Calculations on Y₂Pd₂Pb (P4/mbm) with r²SCAN+rVV10 (remark: doubtful) yield a near-Fermi-level density of states (DOS, window half-width ≈ 0.2 eV) of 0.503 states/eV per atom.

Calculations on the neutral Mg vacancy (V_Mg) (next to 2 P and 2 Se) in Mg₄P₂Se (P4/mmm) (supercell size: 28 atoms) with DFT-PBE yield a near-Fermi-level density of states (DOS, window half-width ≈ 0.4 eV) of 0.473 states/eV per atom.

With PET-OMat-S (machine-learned potential), we obtain for the (11-20) surface of TiCuAl (P3m1) (6.9 Å film) a surface energy of 1.45 J/m^2.

With DFT-r2SCAN, we obtain for a (001)-oriented film of ordered In₀.₅Ga₀.₅Bi (roughly 15 angstroms thick) (remark: doubtful) a near-Fermi-level density of states (DOS, window half-width ≈ 0.2 eV) of 0.326 states/eV per atom.

Calculations on CuNiTe₂ (P3̄m1) with DFT-PBE yield a B0 of 86 GPa.

With DFT-r2SCAN, we obtain for the (100) surface of RbO (Immm) (10.4 Å film) a surface energy of 0.46 J/m^2.

With DFT-r2SCAN, we obtain for Ti₂NbVO₈ (P1) a largest single-site spin moment (m_max) of 1.204 μ_B.

Calculations on Al₂InGaTe₄ (I222) with PET-OMat-S (machine-learned potential) (remark: doubtful: the cell and its end members may not have kept one structure) yield an enthalpy of mixing ΔH_mix from the I422 end members In₃GaTe₄ and Al₃GaTe₄ of 59.77 meV/atom.

With PBE+D3(BJ), we obtain for the (001) surface of Mg2ZnO3 (Immm) (9.1 Å film) a VBM depth below vacuum of 4.40 eV.

Calculations on Al substituting for Ge (Al_Ge) (site 1 of 3) in ordered Ge₁.₅Si₁.₅N₄ (Cc) (sublattice concentration 1/6) with DFT-PBE (remark: doubtful) yield a total spin moment per cell of 0.500 μ_B and a largest single-site spin moment (m_max) of 0.073 μ_B.

Calculations on C54 titanium digermanide (100) (5.0 Å thick) with DFT-PBEsol yield an electron work function of 4.02 eV.

Measurements on TiO2 (anatase, I41/amd) find a smallest direct gap of 3.98 eV (experiment quoted from earlier work). Calculations on titanium(IV) oxide(B) with DFT-PBEsol yield a theoretical minimum direct band gap of 2.995 eV.

Calculations on cubic tantalum(IV) carbide (110) (4.8 Å thick) with DFT (LDA) yield a theoretical band gap of 0.00 eV.

With PBE+D3(BJ), we obtain for an atomically thin sheet of NbSSe (R3m) (1-layer) a ⟨dNN⟩ of 2.512 Å, a z_max − z_min of the atomic positions of 3.244 Å and a lattice constant a of 3.374 Å.

Calculations on a neutral Pt-on-Pd antisite (site 1 of 3) in PdPtGe (P1) (27-atom cell) with DFT-r2SCAN yield an average nearest-neighbor outward relaxation at the defect site of -0.014 Å and a largest host-atom relaxation distance of 0.103 Å.

With MACE-MPA-0 (machine-learned potential), we obtain for the neutral Si vacancy (V_Si) (site 8 of 9) in ordered Ge₀.₂₅Si₀.₇₅ (P3m1) (36-site supercell, μ_Ge at the Ge-rich limit) (remark: doubtful) a formation energy of 2.75 eV.